Simulation summary

formula, symmetry, case, experiment, method, remark, result
Al4MgSr(10-10), P6/mmm, 8.0 Å film, -, r²SCAN+SOC, doubtful, electronic density of states near the Fermi level (within about 0.2 eV) 0.463 states/eV per atom
AgInS2, C2/m, -, AgInS2 (phase not stated): band gap = 1.9 eV, AM05, -, theoretical E_gap 1.0 eV
Zr2VMnGe2, P-4m2, "(001) surface, 14.1 Å film", -, r²SCAN, doubtful, work function 3.2 eV
Bi3SbSe6, P21/m, "(010) surface, 4.1 Å film", -, HSE12s, -, electron affinity χ 3.6 eV
Cs3KN8V4, P-4m2, -, -, r²SCAN, -, formation energy -1.0 eV atom⁻¹
Ba2GaIrN, P4/mmm, "iridium-site ruthenium (Ru_{Ir}), 1 in 6", -, HSE06, -, electronic density of states near the Fermi level (within about 0.4 eV) 0.498 states/eV per atom
In2IrRh, P4/mmm, "rhodium-site silver (Ag_{Rh}), 1 in 8", -, LDA, -, electronic density of states near the Fermi level (within about 0.4 eV) 0.475 states/eV per atom
Cd5MgTe6, R3, -, -, LDA, -, theoretical largest E_g near the Fermi energy 0.773 eV; theoretical E_LUMO − E_HOMO 0.773 eV
Y3Ag3Si2Ge, P-62m, -, -, r²SCAN, -, lattice constant a 7.071 Å; c-axis lattice parameter 4.210 Å; theoretical density 6.551 g/cm^3; ⟨d_NN⟩ 2.773 Å; minimum interatomic distance 2.670 Å
Cu2LiS4Ta, P-42m, -, -, G0W0+BSE, -, electron–hole binding energy of the lowest direct excitonic state 0.786 eV; refractive index at 589 nm including excitonic effects 2.486
B2 HRb, -, -, "HRb (Fm-3m): optical gap = 4.91 eV (at an unstated temperature, by optical transmission)", DD-r²SCANH, -, theoretical largest E_g near the Fermi energy 4.623 eV; theoretical E_LUMO − E_HOMO 4.623 eV
ordered Zr0.5Ti0.5Se2, P2/m, "titanium-site zinc (Zn_{Ti}), 1 in 4", -, rVV10, -, electronic density of states near the Fermi level (within about 0.4 eV) 0.372 states/eV per atom
CoFe4Ni2Pd, Pm, "neutral vacant palladium site (Va_{Pd}) (next to 2 Co, 8 Fe and 3 Pd), 48-atom cell, from the pure elements", -, GGA-PBEsol, -, energy of formation 2.3 eV
AlO3Pb, Pm-3m, -, -, rSCAN, -, electronic density of states near the Fermi level (within about 0.4 eV) 0.535 states/eV per atom
HfSbTi2(0 0 1), Cmcm, 7.8 Å film, -, r²SCAN+D3(BJ)-ATM, -, electronic density of states near the Fermi level (within about 0.2 eV) 1.211 states/eV per atom
SrMgPt2Zn, I-4m2, "Ca substituting for Sr, 1 in 5", -, MS-B86bl, doubtful: it includes the strain energy of another functional's geometry, energy of substitution -0.1 eV
MgRu6V5(0 0 1), Immm, 12.6 Å film, -, HSE06, -, theoretical E_gap 0.0 eV
AgAuCoSn2(11-20), P3m1, 8.7 Å film, -, HSE06, -, theoretical E_gap 0.0 eV
KLiS, -, "thin film exposing the (100) face, about 13 Å thick, with Rb for the outermost K", -, HISS+SOC, -, theoretical minimum vertical band gap 3.660 eV
YAuSi, P31m, "Ag substituting for Au, 1 in 9", -, GGA-PBEsol, -, energy of substitution 0.6 eV
Ni2PdSn4(1 1 0), C2/m, 11.6 Å film, -, GGA-PBEsol, -, specific surface energy 1.2 J m⁻²
Cl6HfLi2, R-3, "2D sheet, 2 layers", -, HISS, -, theoretical E_gap 6.4 eV
Rh3Sn, P63/mmc, "(10-10) surface, 4.8 Å film", -, HSE06, -, theoretical E_gap 0.0 eV
Hf2Mg2Ti, I4/mmm, "magnesium-site zinc (Zn_{Mg}), 1 in 10", -, HSEsol, -, electronic density of states near the Fermi level (within about 0.4 eV) 0.551 states/eV per atom